Calculated properties

fcc Ti was studied in EAM (force field), where its bulk modulus equals 99 GPa. When Ti (P63/mmc) is measured, the bulk modulus is 110 GPa (polycrystal, 99.0% Ti, annealed bar).

Within PET-OMAD-S (machine-learned potential), Ni2In-type Mg2Sn (space group P63/mmc) (remark: without LO-TO splitting) is found to have a highest zone-center phonon frequency of 241 cm⁻¹. Measurements on Mg2Sn (antifluorite, Fm-3m) find a highest zone-centre phonon of 221 cm⁻¹ (ceramic, 300 K, Raman spectroscopy).